First-principles data

compound, symmetry, system, functional, result, lab value
Mn2FeSn3, Cmmm, (110) surface, r2SCAN meta-GGA, specific surface energy 1.06 J/m2, -
tetragonal Ir3Ge(1 1 2) surface, I4/mcm, -, r2SCAN meta-GGA, specific surface energy 2.44 J/m2, -
NiAlTeO6, P42nm, -, r2SCAN+U, ρ_calc 5.75 g/cm^3, -
chalcopyrite-type BeSiP2, -, -, diffusion Monte Carlo on cohesion (with LDA's fixed nodes), DMC cohesive energy 4.18 eV per atom, -
orthorhombic CrGa4, Pnnm, -, r2SCAN meta-GGA, compression modulus 61 GPa, -
monoclinic NaP4N7(0 0 1) surface, C2/c, -, r2SCAN meta-GGA, specific surface energy 1.42 J/m2, -
triclinic V3O5, P-1, -, r2SCAN+U, rigidity modulus 92 GPa; Young's modulus 241 GPa, -
RbYMnWO6, P21, -, r2SCAN meta-GGA, energy by which the lowest altermagnetic ordering is favored over its best non-AM competitor -6.3 meV per magnetic atom, -
orthorhombic YIrAl, Pnma, -, DFT (PBEsol), computed VBM–CBM gap 0.00 eV, -
YBiO3, R3c, -, G0W0 from r2SCAN (with r2SCAN's spin-orbit coupling added), "computed min. direct gap (G0W0, incl. SOC) 4.80 eV; computed offset of the smallest direct gap above the band gap in G0W0 with SOC 0.23 eV", -
orthorhombic GeS, Pnma, -, r2SCAN+rVV10, average volume per atom 21.1 Å^3/atom, volume = 20.48 Å³/atom (diffraction)
orthorhombic FeCo2B(1 2 0) surface, Pnma, -, r2SCAN meta-GGA, vacuum work function 4.49 eV, -
D019 Ti3In(30-31) surface, P63/mmc, -, r2SCAN meta-GGA, vacuum work function 4.18 eV, -
monoclinic Ba2Ti6O13(2 0 -1) surface, C2/m, -, r2SCAN meta-GGA, specific surface energy 0.87 J/m2, -
cubic MgAgBi(3 1 0) surface, F-43m, -, r2SCAN+rVV10, specific surface energy 0.76 J/m2, -
triclinic Bi3SbO7(1 1 0) surface, P-1, -, r2SCAN meta-GGA, specific surface energy 0.40 J/m2, -